Simulation summary

Formula  Space group  Case  measured  Method  Remark  Result
cubic neodymium(II) oxide  Fm-3m  -  -  DFT (PBE)  -  largest atomic spin magnetic moment 3.210 μB
orthorhombic MgGe2O5  Cmcm  -  -  DFT (PBE)  doubtful  mh* (harmonic average over directions) 2.219 m_e
Pt  Fm-3m  -  bulk modulus = 278 GPa (compressibility)  PET-MAD-S 1.6 (machine-learned potential)  -  incompressibility 215 GPa
trigonal MgZnO2  P3m1  -  -  DFT (LDA)  -  ΔE relative to R3m -21.13 meV per atom
monoclinic Al3As2Sb  Cm  -  -  SevenNet-l3i5 (machine-learned potential)  -  incompressibility 60 GPa
tetragonal In2Ga5N7  I-4m2  -1.6% isotropic strain within the (001) plane  -  DFT (PBEsol)  -  energy relative to the unstrained structure 4.610 meV per atom; avg. in-plane stress (+ = tension) -3.668 GPa
tetragonal MgSnO2  P4mm  at 4 GPa  -  HSE06@PBE  -  calculated energy gap 2.28 eV
rhombohedral Zr2MnCoSe2  R3m  -3% isotropic strain within the (0001) plane  -  DFT (PBE)  -  calculated energy gap 0.00 eV
KScFe2O4  P4/mmm  -  -  DFT (PBE)  -  DOS within ~0.2 eV of EF 0.426 states/eV per atom; degree of spin polarisation around EF -57.23 %; largest atomic spin magnetic moment 2.816 μB
orthorhombic tungstyl chloride  Pmc21  -2% uniaxial deformation along [100]  unstrained WO2Cl2 (orthorhombic): density = 4.67 g/cm³ (298 K)  rev-vdW-DF2  -  lattice parameter a 7.842 angstrom; lattice parameter b 3.872 angstrom; unit-cell parameter c 7.670 angstrom; crystallographic density Dx 4.089 g/cm³; mean NN distance 1.995 angstrom; smallest first-neighbour distance of tungsten 1.784 angstrom
Ge2Bi2S5  -  freestanding sheet  -  DFT (LDA)  -  average in-plane Young's modulus of the sheet 144.2 N/m
cubic zirconium(III) nitride  F-43m  -  -  DFT (LDA)  -  DOS within ~0.2 eV of EF 0.349 states/eV per atom; average Fermi velocity 6.645 10⁵ m/s
SbVC2  -  freestanding sheet  -  LDA+U  doubtful  IP 6.25 eV
tetragonal ZrSn3O8  I-42m  -  -  PBE0@PBE  -  calculated energy gap 4.08 eV
monoclinic TaMo2ReS8  P2/m  at 3 GPa  -  DFT (LDA)  -  DOS within ~0.4 eV of EF 0.424 states/eV per atom
rhombohedral Y2InGaO6  R3  at 4 GPa  -  WC  -  calculated direct band gap 2.996 eV
cubic Y2O3  Ia-3  +1.2% biaxial strain in the (001) plane  unstrained Y2O3 (Ia-3): volume = 14.81 Å³/atom (diffraction)  DFT (r2SCAN)  -  cell volume per atom 15.1 Å^3/atom
MoW2Se6  -  freestanding sheet  -  DFT (LDA)  -  IP 5.52 eV
SnSiGe2  I-42d  -  -  DFT (PBE)  doubtful: the gap is so narrow that the bands may be crossed or inverted  calculated energy gap 0.06 eV
tetragonal Zr2Fe4SnC  P4/mmm  -  -  DFT (PBEsol)  doubtful  DOS within ~0.2 eV of EF 0.330 states/eV per atom
TiBiFe2O6  R3  -  -  DFT (PBE)  -  DOS within ~0.2 eV of EF 0.746 states/eV per atom; degree of spin polarisation around EF 23.21 %; largest atomic spin magnetic moment 3.624 μB
delta′-Ti2N  I41/amd  +0.8% biaxial strain in the (001) plane  unstrained Ti2N (I41/amd): volume = 12.58 Å³/atom (diffraction)  GFN1-xTB (tight binding)  -  cell volume per atom 12.3 Å^3/atom
In4TeSeS2  P3m1  P3m1 order with 25% unlike pairs  -  PBE+D3(BJ)  -  calculated energy gap 0.17 eV
hexagonal ScFeGe  P-62m  non-spin-polarized  -  LAK  doubtful: it includes the strain energy of another functional's geometry  energy relative to the ferromagnetically initialized state 783.5 meV per Fe atom
tetragonal SnGe3  P-4m2  biaxially strained by +2% in the (100) plane, cell otherwise fixed  -  DFT (PBE)  -  DOS within ~0.2 eV of EF 0.085 states/eV per atom; energy relative to the unstrained structure 8.121 meV per atom; avg. in-plane stress (+ = tension) 2.281 GPa
orthorhombic Si3GeSn2  Imm2  -  -  DFT (r2SCAN)  -  cell volume per atom 24.9 Å^3/atom
Sn4Se5S3  Cm  Cm order with 58% unlike pairs  -  vdW-DF-C09  doubtful: it includes the strain energy of another functional's geometry  enthalpy of formation -0.47 eV per atom
cubic iron platinum  Pm-3m  -  FePt (P4/mmm): formation enthalpy = -45.9 kJ/mol (give or take 0.02)  MACE-MPA-0 (machine-learned potential)  not the ground state  enthalpy of formation -0.07 eV per atom
GeF4  -  sheet  -  r²SCAN+SOC  -  me* 0.71 m_e
trigonal In4Te2SeS  P3m1  -  -  HSE06@PBE  -  calculated energy gap 0.24 eV
BaPbZr2O6  Pmm2  +1.6% uniaxial strain along [001], other dimensions held  -  DFT (PBEsol)  -  me* 0.68 m_e
trigonal copper thiogallate  P3m1  -2% isotropic strain within the (0001) plane  -  DFT (PBEsol)  doubtful  mean NN distance 2.214 angstrom; smallest first-neighbour distance of sulfur 2.193 angstrom; strain perpendicular to the (0001) plane 1.252 %